| crystal | symmetry | functional | result | experimental value |
|---|---|---|---|---|
| (210) Ba2O6SrW surface | Fm-3m, cubic | r²SCAN | surface energy 1.0 J m⁻² | - |
| B1 gadolinium nitride | - | r²SCAN | highest magnetic moment on any atom 6.93 μ_B; magnetic polarization J 2.65 T; absolute value of the spin polarization at E_F 100 %; energy gain of the FM state over the most stable alternative spin configuration 10 meV per magnetic atom | saturation moment per atom = 3.5 μB; GdN (Fm-3m): ordered moment = 7 μB (film, 79.4 nm, for Gd, SQUID saturation magnetisation) |
| O10Y6 | P-3m1, trigonal | r²SCAN | calculated bandgap energy 3.7 eV | - |
| O7Si2Tl2 | C2/m, monoclinic | r²SCAN | volume 13 Å³ per atom | - |
| Ba6Hf4O18ReTc | P2/m, monoclinic | r²SCAN | calculated bandgap energy 0.8 eV | - |
| BaGeNaO6Ta | F-43m, cubic | the RPA on the volume (on PBEsol's orbitals) | volume in the random-phase approximation 11.93 Å³ per atom | - |
| scandium thiophosphate (ScPS4) | Cmc2_1, orthorhombic | r²SCAN | volume 25 Å³ per atom | - |
| Ag2Pd5Si3 | P4/mmm, tetragonal | r²SCAN | calculated bandgap energy 0.0 eV | - |
| Al4Nb3O16Ta | P2, monoclinic | r²SCAN | net magnetic moment μ 0.0 μB/atom | - |
| Al2MgO6Si | Cmcm, orthorhombic | r²SCAN | crystal density 3.56 g/cc; cohesive energy 6.20 eV per atom | - |
| As2Ba2Ni | P6_3/mmc, hexagonal | r²SCAN | highest magnetic moment on any atom 0.49 μ_B; magnetic polarization J 0.11 T; absolute value of the spin polarization at E_F 56 %; energy gain of the FM state over the most stable alternative spin configuration 13 meV per magnetic atom | - |
| Au2HfO5 | P1, triclinic | r²SCAN | calculated smallest valence-to-conduction band separation at the same k-point 1.47 eV | - |
| O3-nickel dioxide | - | r2SCAN+U | crystal density 4.89 g/cc | - |
| LaAuRuO4 | Pbcm | r²SCAN | net magnetic moment μ 0.0 μB/atom | - |
| Cs2Fe2HfO11P2 | R3, rhombohedral | HSE | volume 17 Å³ per atom | - |
| AlNiS4Sc | Pnma, orthorhombic | HSE06+D3 | enthalpy of formation -1.5 eV per atom | - |